Computed values

RuNbBa$_2$O$_6$ (space group Fm$\bar{3}$m, No. 225) by SevenNet-l3i5 (machine-learned potential) → bulk elastic modulus 166 GPa
YOBiS$_2$ (space group P4/nmm, No. 129) by MACE-MPA-0+D3(BJ) (machine-learned potential) → bulk elastic modulus 76 GPa
fcc Fe (space group Fm$\bar{3}$m, No. 225) by MACE-MPA-0 (machine-learned potential) (remark: not the ground state) → bulk elastic modulus 63 GPa [measured: bulk modulus 127 GPa (fcc, zero-pressure term of linear pressure fit, synchrotron X-ray diffraction)]
cubic ZnSe by MACE-MPA-0 (machine-learned potential) → bulk elastic modulus 58 GPa [measured: bulk modulus 62 GPa (zincblende, ultrasonic)]
Co2CuAl (space group P-6m2) by EAM (force field) → bulk elastic modulus 99 GPa
Al$_4$NbTi (space group Amm2, No. 38) by MACE-MPA-0 (machine-learned potential) → bulk elastic modulus 140 GPa
Ta2Ti2CN3 (space group Pmm2) by PET-MAD-S 1.6 (machine-learned potential) → bulk elastic modulus 273 GPa
β-Co by DFT (PBE) → bulk elastic modulus 204 GPa [measured: bulk modulus 182 GPa (300 K)]